Mg$_{2}$InNbO$_{6}$ (space group R3, No. 146) / hybrid DFT (HSE06) / V/N 11.2 Å3/atom
MgCd$_{2}$HgTe$_{4}$ (space group P$\bar{4}$2m, No. 111), at 1 GPa / hybrid DFT (HSE06) / V/N 34.1 Å3/atom
YAg2In4 (space group P4/mmm) / DFT (PBEsol) / V/N 22.5 Å3/atom
RbCN (space group Pmmn, No. 59) / DFT (PBEsol) / V/N 25.6 Å3/atom
MgLaAg$_{2}$ (space group R$\bar{3}$m, No. 166) / PET-OMAD-S (machine-learned potential) / V/N 23.7 Å3/atom
HfSnSe4 (space group Cm) / rVV10 / V/N 26.8 Å3/atom
Sc$_{2}$FeAuC (space group P4/mmm, No. 123), at 4 GPa / PET-OMat-S (machine-learned potential) / V/N 15.0 Å3/atom
LaScIr (space group P4/nmm, No. 129) / PET-MAD-S 1.6 (machine-learned potential) (remark: doubtful: it relaxed to a cell whose proportions differ from the given one's by over 8%) / V/N 23.6 Å3/atom
Ta3W6Ti2Nb (space group Immm) / PET-OMat-S (machine-learned potential) / V/N 16.8 Å3/atom
cotunnite hafnium oxide, uniaxially strained by -2% along [010] / PET-OMat-S (machine-learned potential) / V/N 9.9 Å3/atom; vs expt.: unstrained HfO2 (P21/c): volume 11.53 Å³/atom (diffraction)
K$_{2}$ThCu$_{2}$S$_{4}$ (space group C2/m, No. 12) / PET-OMat-S (machine-learned potential) / V/N 23.4 Å3/atom
Pb5STe4 (space group R3m) / vdW-DF-cx / V/N 42.1 Å3/atom
W4GeSi7 (space group P4mm) / rev-vdW-DF2 / V/N 13.8 Å3/atom
HfZrCuZn (space group P4mm, No. 99) / r2SCAN+SOC / V/N 17.5 Å3/atom
Sc$_{2}$MoAl$_{5}$ (space group I4mm, No. 107) / r2SCAN+rVV10 / V/N 16.9 Å3/atom
YScO4 (space group Cm), at 6 GPa / DFT (LDA) / V/N 10.8 Å3/atom
In2CdF4 (space group I4/mmm) / rVV10 / V/N 17.4 Å3/atom
rutile NbO2 (space group P42/mnm) / hybrid DFT (HSE06) / V/N 11.6 Å3/atom; vs expt.: NbO2 (I41/a): volume 11.71 Å³/atom (diffraction)
La$_{2}$NiC$_{2}$ (space group I4/mmm, No. 139) / HSE12 / V/N 18.7 Å3/atom
Al5AsSb4 (space group R3m) / HSEsol / V/N 27.5 Å3/atom
palladium diarsenide (PdAs$_{2}$) (space group C2/c, No. 15) / PET-OMAD-S (machine-learned potential) / V/N 19.6 Å3/atom; vs expt.: PdAs2 (Pa-3): volume 17.81 Å³/atom (diffraction)
BaCaLa2Ir (space group P4/mmm) / mBEEF / V/N 38.4 Å3/atom
NaC$_{2}$S$_{2}$ (space group C2/m, No. 12) / DFT (r2SCAN) / V/N 20.2 Å3/atom
Ca5Cd (space group P4/mmm) / DFT (PBEsol) / V/N 36.0 Å3/atom
Cd3MgS2Se2 (space group R3m) / MS-PBEl / V/N 27.0 Å3/atom
TaRu$_{2}$In (space group Fm$\bar{3}$m, No. 225) / revTPSS / V/N 15.7 Å3/atom
BaAu$_{2}$AgZn$_{2}$ (space group P$\bar{3}$m1, No. 164) / DFT (r2SCAN) / V/N 22.1 Å3/atom
Mg$_{5}$ZnO$_{6}$ (space group P4/mmm, No. 123) / rigid-ion Morse (force field) / V/N 9.4 Å3/atom
WAl$_{2}$ (space group Cmcm, No. 63), at 6 GPa / r2SCAN+rVV10+SOC / V/N 14.4 Å3/atom
Zr$_{2}$CSn (space group R$\bar{3}$m, No. 166) / hybrid DFT (HSE06) / V/N 18.0 Å3/atom
B$_{2}$PAs (space group Pmc2$_{1}$, No. 26), +1.2% equibiaxial strain in (001) / GFN1-xTB (tight binding) / V/N 12.8 Å3/atom
molybdenum digermanide (MoGe$_{2}$) (space group P6$_{2}$22, No. 180) / DFT (r2SCAN) / V/N 15.0 Å3/atom; vs expt.: MoGe2 (Pnma): volume 15.65 Å³/atom (diffraction)